First-principles data

ZrPtS4 (C2/m) by rVV10 -> theoretical bandgap energy 0.38 eV
Hf3O8 (Cmmm) by DFT-PBE -> E_form -2.31 eV/atom
inverse perovskite LiSrH3 (Pm-3m) by DFT-PBEsol (remark: without LO-TO splitting) -> top zone-centre optical mode 1092 cm-1
BaZrO3 (I4/mcm), -1.5% uniaxial strain along [001] by DFT-PBEsol -> mean atomic volume 14.5 A^3/atom; vs expt.: unstrained BaZrO3 (Pm-3m): volume = 14.73 Å³/atom (diffraction)
Co3Ni3Cd2N2 (P4mm) by PET-OMat-S (machine-learned potential) -> wavenumber of the lowest-lying optical phonon at the Brillouin zone centre (negative if imaginary) 97.41 cm-1
GaB2P3 (P3m1) by DFT-PBE -> mean atomic volume 14.5 A^3/atom
B4PN3 (P-43m) by MACE-MPA-0 (machine-learned potential) -> Voigt–Reuss–Hill shear modulus 102.8 GPa, VRH Young's modulus 267.1 GPa, C11 309.0 GPa, C12 178.5 GPa, C44 139.4 GPa, Hill-averaged Poisson ratio 0.299
NiMn (R-3m) by DFT-PBE -> mass density 8.721 g/cm^3, average distance from each atom to its closest neighbor 2.465 Å, cell parameter a 2.465 Å, c-axis lattice parameter 12.33 Å, average nearest-neighbor distance at the 12-coordinate Mn site 2.483 Å
orthorhombic SiSe2 (Ibam), +1.5% biaxial strain in the (001) plane by CHGNet 0.3.0+D3(BJ) (machine-learned potential) -> ΔE vs. the undeformed cell 0.982 meV/atom, mean biaxial stress (tension positive) 0.365 GPa
Li4In2GaAs (R-3m) by MACE-MPA-0 (machine-learned potential) -> wavenumber of the lowest-lying optical phonon at the Brillouin zone centre (negative if imaginary) 35.57 cm-1
ordered InGa0.5Al0.5O3 (Cm), -1% biaxial strain in the (001) plane by DFT-PBEsol -> cell parameter a 12.01 Å, b-axis length 3.096 Å, c-axis lattice parameter 6.442 Å, mass density 6.083 g/cm^3, average distance from each atom to its closest neighbor 1.931 Å, shortest In–neighbor distance in the first coordination shell 1.983 Å
ZrGeTe (P4/nmm) by DFT-r2SCAN -> mean atomic volume 23.8 A^3/atom; vs expt.: volume = 21.42 Å³/atom (diffraction)
RuCoPtNi (Pmmm) by DFT-PBEsol -> net magnetic moment μ 0.64 Bohr magnetons per atom
Ba2CaTi3O9 (P4/mmm) by B3LYP -> theoretical bandgap energy 3.57 eV
Bi2Sr2MgCu2O8 (I4/mmm), at 6 GPa by PBE+D3(BJ) -> cell parameter a 3.650 Å, c-axis lattice parameter 29.45 Å, mass density 7.386 g/cm^3, average distance from each atom to its closest neighbor 2.124 Å, shortest Cu–neighbor distance in the first coordination shell 1.825 Å, maximum first-shell Cu–neighbour separation r_max 1.825 Å
ordered Sc0.75Ga0.25N (R-3m), on the lattice of Sc3InN4 by DFT-PBEsol -> hole effective mass (harmonic mean over directions) 0.618 m₀
Re3Al (Cmcm) by SCAN -> D(E) averaged from about 0.2 eV below to about 0.2 eV above EF 0.668 states/eV per atom
Tl3Cu5O4 (C2) by MACE-MPA-0 (machine-learned potential) -> wavenumber of the lowest-lying optical phonon at the Brillouin zone centre (negative if imaginary) 21.51 cm-1
Ni2SbBr (P-4m2) by PET-OMat-S (machine-learned potential) -> mean atomic volume 20.8 A^3/atom
Cd4ZnSeS4 (Cm), +2.4% uniaxial strain along [010] by HSE06@PBE -> theoretical minimum vertical band gap 2.014 eV
matlockite (PbFCl) (P4/nmm) by SevenNet-l3i5 (machine-learned potential) -> wavenumber of the lowest-lying optical phonon at the Brillouin zone centre (negative if imaginary) 33.09 cm-1
YNbO4 (P-1) by SevenNet-0 (machine-learned potential) -> incompressibility 106 GPa
half-Heusler LiMgP, +0.5% uniaxial strain along [110] by DFT-PBEsol -> ε(0) 11.5
NbMo3C2N2 (P3m1), -0.8% uniaxial strain along [11-20] by DFT-PBEsol -> average transverse strain 0.181 %
HfZrAlN3 (P3m1) by BLYP -> D(E) averaged from about 0.4 eV below to about 0.4 eV above EF 0.174 states/eV per atom
InPtZn (Imma), +2.4% uniaxial strain along [001] by DFT-r2SCAN -> D(E) averaged from about 0.2 eV below to about 0.2 eV above EF 0.280 states/eV per atom
ordered SnS0.75Se1.25 (Cm), -4.5% biaxial strain in the (010) plane by DFT (LDA) -> theoretical bandgap energy 0.00 eV
HfTaPd2Si4 (Pm), +2% biaxial strain in the (100) plane by DFT-r2SCAN -> cell parameter a 4.790 Å, b-axis length 3.673 Å, c-axis lattice parameter 7.387 Å, mass density 8.748 g/cm^3, average distance from each atom to its closest neighbor 2.504 Å, shortest Pd–neighbor distance in the first coordination shell 2.464 Å
full-Heusler Co2MnGa by DFT-r2SCAN -> D(E) averaged from about 0.2 eV below to about 0.2 eV above EF 0.648 states/eV per atom, average Fermi velocity 2.353 10⁵ m/s, spin polarisation of the electronic states near the Fermi level 19.82 %, maximum spin magnetic moment on a single atom 3.026 μ_B; vs expt.: ordered moment = 3 μB (L21, for Mn)
NaHZr2O5 (Cm) by BLYP -> electron effective mass m* 1.44 m₀
VWCN (R3m), +2% uniaxial strain along [0001] by SevenNet-0 (machine-learned potential) -> mean atomic volume 9.8 A^3/atom
hexagonal CsMgCl3 (P63/mmc), -1.5% biaxial strain in the (0001) plane by PET-OMAD-S (machine-learned potential) -> mean atomic volume 26.9 A^3/atom